Calculated properties

With rev-vdW-DF2, we obtain for Y8C3N [R-3m, #166] a volume per atom of 22.0 Å³/atom. With r2SCAN meta-GGA, we obtain for lithium indate [R-3m, #166] a volume per atom of 10.9 Å³/atom. Calculations on indium monoarsenide [P4/nmm, #129] with r2SCAN+rVV10 yield a volume per atom of 24.2 Å³/atom. When InAs (F-43m) is measured, the volume is 27.79 Å³/atom (diffraction). With r2SCAN meta-GGA, we obtain for strontium yttrium ruthenate [P21/c, #14] a volume per atom of 13.7 Å³/atom. Calculations on PuScB4 [P6/mmm, #191] with r2SCAN meta-GGA yield a volume per atom of 10.8 Å³/atom. With HSE06 hybrid DFT, we obtain for KLaCr2O8 [P21/c] a volume per atom of 15.3 Å³/atom. In the lab, it shows a volume of 15.01 Å³/atom (diffraction). With DFT (PBEsol), we obtain for rock-salt tantalum(IV) carbide [Fm-3m, #225] a volume per atom of 10.9 Å³/atom. Experimentally, TaC (Fm-3m) has a volume of 11.04 Å³/atom (diffraction). Calculations on Sc2Al3 [Fdd2, #43] with r2SCAN meta-GGA yield a volume per atom of 19.2 Å³/atom. Calculations on As4Te3Se3 [Cm] with optB86b-vdW yield a volume per atom of 25.7 Å³/atom. With HSE06 hybrid DFT, we obtain for Cs2Ag2ZrTe4 [C222] a volume per atom of 38.1 Å³/atom. Experimentally, it has a volume of 35.74 Å³/atom (diffraction). Calculations on Hf16O31(CO) [P1] (no spin) with r2SCAN meta-GGA yield a volume per atom of 11.1 Å³/atom. Calculations on SrB2O4 [Pbcn] with r2SCAN meta-GGA yield a volume per atom of 12.3 Å³/atom. Experiment gives it a volume of 12.26 Å³/atom (293 K, diffraction). With r2SCAN meta-GGA, we obtain for Sr6Rh5O15 [R32, #155] a volume per atom of 13.6 Å³/atom. Calculations on TlBaVO4 [Pnma, #62] with r2SCAN+rVV10 yield a volume per atom of 17.1 Å³/atom. Experiment gives it a volume of 17.25 Å³/atom (diffraction). Calculations on Ti2TcFe [Fm-3m] with r2SCAN meta-GGA yield a volume per atom of 13.9 Å³/atom. With r2SCAN meta-GGA, we obtain for GaTi7N8 [Fm-3m] a volume per atom of 9.5 Å³/atom. Calculations on AlGeTe3 [P-31m, #162] with HSE06 hybrid DFT yield a volume per atom of 32.4 Å³/atom. Calculations on Ag2BeSiO4 [Pca21, #29] with HSE06 hybrid DFT yield a volume per atom of 11.2 Å³/atom. Calculations on CaZn2Al2 [I4/mmm, #139] with r2SCAN+rVV10 yield a volume per atom of 18.8 Å³/atom. Calculations on BaMg2Au3 [P6/mmm, #191] with r2SCAN meta-GGA yield a volume per atom of 23.0 Å³/atom. Calculations on Ti32C24N8F [Cm] (no spin) with r2SCAN meta-GGA yield a volume per atom of 9.9 Å³/atom. With r2SCAN meta-GGA, we obtain for Hf3Re [Immm] a volume per atom of 19.9 Å³/atom. Calculations on YPdAg2 [I4/mmm] with r2SCAN meta-GGA yield a volume per atom of 18.9 Å³/atom. Calculations on SrVTeO6 [P-31c] with r2SCAN meta-GGA yield a volume per atom of 13.7 Å³/atom. With DFT-LDA, we obtain for Ti4CN3 [Pm-3m, #221] a volume per atom of 9.2 Å³/atom. With r2SCAN+rVV10, we obtain for PtIn17Se27 [R3, #146] a volume per atom of 26.0 Å³/atom. Calculations on Th5Tc3 [P63/mcm] with r2SCAN+rVV10 yield a volume per atom of 24.8 Å³/atom. With r2SCANh, we obtain for TiV2O7 [Pa-3, #205] a volume per atom of 15.6 Å³/atom. Calculations on Sr16MoSi7O32 [P1] with DFT (PBEsol) yield a volume per atom of 14.1 Å³/atom. With r2SCAN meta-GGA, we obtain for ZrTiSb [I4/mmm, #139] a volume per atom of 20.7 Å³/atom. With optB86b-vdW, we obtain for CaPb2O2Br2 [Pnma, #62] a volume per atom of 24.9 Å³/atom. Calculations on Ta3S2 [I4/mmm, #139] with r2SCAN+rVV10 yield a volume per atom of 17.3 Å³/atom. Experimentally, Ta3S2 (Aem2) has a volume of 18.05 Å³/atom (diffraction).